Computed values

r2SCAN meta-GGA run on Cs-Au-Sn compound Cs₂Au₃Sn in Pmma finished: ΔEf = -0.4 eV atom⁻¹
r2SCAN+rVV10 run on ordered Ba₀.₂₅Sr₀.₇₅ZrO₃ in I4mm finished: ΔEf = -3.6 eV atom⁻¹
r2SCAN meta-GGA run on rubidium yttrium oxide (Rb₅YO₄) in Pmmn finished: ΔEf = -1.8 eV atom⁻¹
r2SCAN meta-GGA run on Zr2Pd in I4/mcm finished: ΔEf = -0.5 eV atom⁻¹
r2SCAN+U run on strontium magnesium nickel oxide (Sr₂₃MgNi₂₄O₇₂) in P1, non-spin-polarized finished: ΔEf = -1.8 eV atom⁻¹
r2SCAN meta-GGA run on alpha-ThSi₂ finished: ΔEf = -0.6 eV atom⁻¹; vs measured: formation enthalpy -42 kcal/mol (Cc (tetragonal, α), 298 K)
r2SCAN meta-GGA run on Ta5Mo4Mn in P4/mmm finished: ΔEf = -0.2 eV atom⁻¹
r2SCAN meta-GGA run on Sr-Co-Ga compound SrCoGa₄ in Pmma finished: ΔEf = -0.4 eV atom⁻¹
DFT (PBEsol) run on layered hexagonal MgMoN₂ finished: ΔEf = -1.0 eV atom⁻¹
r2SCAN+rVV10 run on magnesium beryllium telluride (MgBe₂Te₃) in Cc finished: ΔEf = -0.6 eV atom⁻¹
r2SCAN+rVV10 run on Ba-Pt-Bi compound BaPtBi in P-6m2 finished: ΔEf = -0.9 eV atom⁻¹
r2SCAN meta-GGA run on barium lead nitride (Ba₃PbN) in P6₃/mmc finished: ΔEf = -0.7 eV atom⁻¹
r2SCAN meta-GGA run on Ti₄C₃N in R-3m finished: ΔEf = -1.2 eV atom⁻¹
r2SCAN+rVV10 run on BaZr4S8 in R-3m finished: ΔEf = -2.0 eV atom⁻¹
r2SCAN meta-GGA run on zirconium niobium carbide (ZrNb₂C₂) in R-3m finished: ΔEf = -0.8 eV atom⁻¹
r2SCAN+rVV10 run on HfTeS in P3m1 finished: ΔEf = -1.4 eV atom⁻¹
r2SCAN meta-GGA run on Sc-Fe-Al compound Sc₃Fe₈Al in R3m finished: ΔEf = -0.1 eV atom⁻¹
r2SCAN meta-GGA run on TiV3C in Pnma finished: ΔEf = -0.3 eV atom⁻¹
r2SCAN+U run on hollandite BaTi₆O₁₂ in I4/m finished: ΔEf = -3.3 eV atom⁻¹
r2SCANh run on PdSe2 in C2/c finished: ΔEf = -0.4 eV atom⁻¹
HSE06 hybrid DFT run on Bi₂(SeO₃)₂(SeO₄) in C2/c finished: ΔEf = -0.9 eV atom⁻¹
r2SCAN meta-GGA run on Cu2MgSnTe4 in I-42m finished: ΔEf = -0.4 eV atom⁻¹
r2SCAN meta-GGA run on Nb-Cr compound Nb₆Cr₇ in R-3m finished: ΔEf = 0.2 eV atom⁻¹
revTPSS run on tantalum vanadium carbide (Ta₂V₂C₃) in C2/m finished: ΔEf = -0.7 eV atom⁻¹
r2SCAN meta-GGA run on Dy-Ni-Ir compound Dy₂NiIr in P2₁/m finished: ΔEf = -0.7 eV atom⁻¹
r2SCAN meta-GGA run on ordered Hf₀.₇₅Ti₀.₂₅C in P4/mmm finished: ΔEf = -1.0 eV atom⁻¹
r2SCAN+rVV10 run on skutterudite CoSb₃, non-spin-polarized finished: ΔEf = -0.2 eV atom⁻¹; vs measured: CoSb3 (Im-3): formation enthalpy -66 kJ/mol (298 K, thermochemical tables)
PBE0 run on NiZr12Sn3O32 in P1 finished: ΔEf = -3.0 eV atom⁻¹
r2SCAN meta-GGA run on Rh2MnAl in Fm-3m finished: ΔEf = -0.8 eV atom⁻¹
r2SCAN+rVV10 run on CaCu in Pnma finished: ΔEf = -0.1 eV atom⁻¹
r2SCAN meta-GGA run on calcium zinc nitride (CaZn₂N₂) in P-3m1 finished: ΔEf = -0.5 eV atom⁻¹
r2SCAN+rVV10 run on zinc tantalum nitride (Zn₂TaN₃) in Cmc2₁ finished: ΔEf = -0.7 eV atom⁻¹